DFT results

Q: What does HSE give for orthorhombic CsSnBr3 (Pnma)?
A: The calculated Eg is 1.19 eV.

Q: What does r²SCAN give for Yb2PI (#166)?
A: The average volume per atom is 27.6 Å³/atom.

As measured, CoZrF6 (R-3) has a volume of 15.07 Å³/atom (diffraction).
Task: estimate the r²SCAN result for rhombohedral cobalt hexafluorozirconate.
Answer: average volume per atom 15.0 Å³/atom

Q: What does r²SCAN give for LiLaSi2S6 (#5)?
A: The calculated Eg is 2.71 eV.

Task: estimate the HSE result for potassium hexafluorovanadate(V) (#163).
Answer: calculated Eg 5.19 eV

Q: What does r²SCAN give for Ba9In4 (#87)?
A: The crystal density is 4.72 g/cm3 and the cohesive energy (E_coh) is 2.55 eV atom⁻¹.

Task: estimate the HSE result for post-perovskite NaCoF3 (remark: from a coarse k-mesh).
Answer: mean AM spin splitting at the HSE06 level 0.001 eV

Task: estimate the r2SCAN+rVV10 result for In2GaAl2P5 (#119).
Answer: crystal density 3.79 g/cm3, decomposition energy (negative if stable) 21 meV atom⁻¹ and cohesive energy (E_coh) 3.87 eV atom⁻¹

Task: estimate the r²SCAN result for antiperovskite Eu3PbO.
Answer: shear modulus of elasticity 38.6 GPa and modulus of elasticity 93 GPa

Task: estimate the r²SCAN result for Gd2Rh11H7 (P4/mmm).
Answer: magnetization M 0.00 μB/atom

Task: estimate the r2SCAN+U result for Sr5Mn5O13 (#83).
Answer: calculated direct gap Eg^dir 1.05 eV

Q: What does r2SCAN+U+rVV10 give for SmTbMn2O6 (P21/m)?
A: The crystal density is 7.43 g/cm3 and the decomposition energy (negative if stable) is 2 meV atom⁻¹.

Q: What does r2SCAN+rVV10 give for KC3F (#164)?
A: The formation energy per atom is -1.11 eV atom⁻¹.

Task: estimate the r²SCAN result for RhPdGa (#62).
Answer: average volume per atom 14.1 Å³/atom

Task: estimate the r2SCAN+U result for La3CdMn4O12 (#167).
Answer: formation energy per atom -2.68 eV atom⁻¹

Q: What does r²SCAN give for MnBr3 (R-3c)?
A: The magnetization M is 1.00 μB/atom.